DFT results

Ga4HfTi2 [Immm], at 16 GPa | OFR2 | density of states within about 0.2 eV of the Fermi level 0.406 states/eV per atom
HgNa4P2 [R-3m] | PBEsol (remark: without LO-TO splitting) | top optical phonon 339 cm⁻¹ [lab value: highest zone-centre phonon = 350 cm⁻¹ (powder, far-infrared absorption)]
CaYB2S6 [R-3], at 1 GPa | r2SCAN | volume 22.4 Å³ per atom
Ag2BaMgNb2O8 [P-3] | MACE-MPA-0 (machine-learned potential) | shear modulus (Hill average) 23.26 GPa | Young's modulus (Hill average) 63.32 GPa | elastic constant C11 115.6 GPa | elastic constant C12 70.21 GPa | elastic constant C13 50.92 GPa | elastic constant C33 111.7 GPa
AsISr2 [R-3m] | PBEsol | mean electron mass 0.40 electron masses
HfPd2In [P4/mmm], -0.75% uniaxial strain along [100] | r2SCAN | lattice constant c 6.403 Å | density 11.63 g/cm³ | mean distance to the nearest neighbour 2.829 Å | shortest distance from In to its first shell of neighbours 2.944 Å | longest distance from In to its first shell of neighbours 3.379 Å | mean transverse strain 0.304 %
AlPt5 [P4/mmm] | PBEsol | bulk modulus 258 GPa
Au12Cr2Mo [I4/m] | PBEsol | volume 16.5 Å³ per atom
GaInS3 [Cmc21], +2.4% biaxial strain in the (010) plane | PBEsol+D3(BJ) | computed smallest direct gap 1.398 eV [lab value: unstrained GaInS3 (P61): band gap = 2.73 eV (imaging spectroscopic ellipsometry)]
AgAuIn2Pd2 [P3m1] | OFR2 | computed band gap 0.00 eV
Se8Sn2TiW [C2/m], +1% biaxial strain in the (001) plane | r2SCAN | longest distance from Sn to its first shell of neighbours 2.764 Å | strain normal to the (001) plane -0.539 %
Ge2Sb4SeTe7 [Pm] | r²SCAN+rVV10 | energy of formation -0.12 eV per atom